When In$_2$Ag$_2$Te$_3$S(101) surface (#5) is calculated with the study of adsorption in HSE06 (starting from r2SCAN+rVV10's structures), the adsorption energy of CO by HSE06 is -0.16 eV.
When Ba$_3$CaBe$_4$C$_2$N$_8$ (#125) (site: Ba1) is calculated with PBEsol ΔSCF, scaled to measurement, the estimated energy of Ce³⁺'s lowest 4f-5d absorption is 2.64 eV.
When Cu$_8$GdLiSb$_6$F$_{48}$ (#225) is calculated with r2SCAN, the density is 3.66 g/cm³, the energy above competing phases is 88 meV/atom and the cohesive energy is 3.77 eV/atom.
We ran r2SCAN on K$_2$Pd$_6$B$_3$ (potassium palladium boride) (#147) and found that its volume is 26.6 Å³/atom.
When AuTi$_{15}$O$_{32}$ (gold titanium oxide) (#2) is calculated with r2SCAN, the largest atomic moment is 0.36 μB, the magnetisation is 0.00 T and the lead of parallel spins over the best other order is -3 meV per magnetic atom.
We ran r2SCAN+rVV10 on AlB$_3$O$_6$ (#194) and found that its formation energy is -2.71 eV/atom.
When an interstitial H atom in Sc$_4$Pt$_7$Si$_2$ (scandium platinum silicide) (#55) is calculated with r2SCAN, the binding energy of one added H atom is -0.16 eV, the volume that one added H atom takes up is 4.4 Å³ and the change of the cell's net moment with one H atom added is 0.00 μB.
We ran r2SCAN+rVV10 on HgZnSe$_2$ (mercury zinc selenide) (#33) and found that its magnetic moment is 0.00 μB/atom.
When Mg$_2$Pd$_2$PtBi intermetallic (#129) is calculated with r2SCAN, the formation energy is -0.57 eV/atom.
We ran r2SCAN+rVV10 on Rb$_2$Ti$_3$InBi$_4$ intermetallic (#166) and found that its formation energy is -0.38 eV/atom.
When the (107) surface of Ta2NbOs2 (I4/mmm) is calculated with r2SCAN, the work function is 4.29 eV.
When Hf$_5$As$_4$ (hafnium arsenide) (#164) is calculated with r2SCAN, the formation energy is -0.95 eV/atom.